First-principles data

With r²SCAN, we obtain for PrMg2PdSi (I4/mmm) a ΔH<sub>f</sub> of -0.64 eV atom⁻¹.
Calculations on NiTi2N2 (I4/mmm) with r²SCAN yield a rigidity modulus of 155.4 GPa and an elastic modulus (E) of 388 GPa.
With r²SCAN, we obtain for filled skutterudite Os<sub>4</sub>LaP<sub>12</sub> (No. 204) a ΔH<sub>f</sub> of -0.71 eV atom⁻¹.
Calculations on K2NiAs2 (Cmcm) with r²SCAN+rVV10 yield a D<sub>calc</sub> of 3.54 g/cc, an E<sub>coh</sub> of 2.93 eV atom⁻¹ and a density of states at the Fermi level of 0.458 per eV per atom.
With DD-r²SCANH with spin-orbit coupling, we obtain for V<sub>2</sub>AcCs<sub>3</sub>O<sub>8</sub> (No. 164) an excess of the smallest direct bandgap over the fundamental bandgap at the DD-r2SCANH level of 0.00 eV.
Calculations on ScLu<sub>3</sub>O<sub>6</sub> (No. 146) with TASK yield an excess of the minimum direct energy gap over E<sub>g</sub> (DFT, TASK functional) of 0.14 eV.
With PBE, we obtain for Bi2O(SO4)2 (C2) (no spin) a V/N of 16.2 Å3/atom. In the lab, Bi2O(SO4)2 (P-1) shows a volume of 13.49 Å³/atom (diffraction).
With r²SCAN, we obtain for Cu2MgTcO4 (C2/c) a largest site-resolved magnetic moment of 1.66 Bohr magnetons, a μ<sub>0M</sub> of 0.00 T and an energy change from FM to the most stable non-FM ordering of -10 meV per magnetic atom.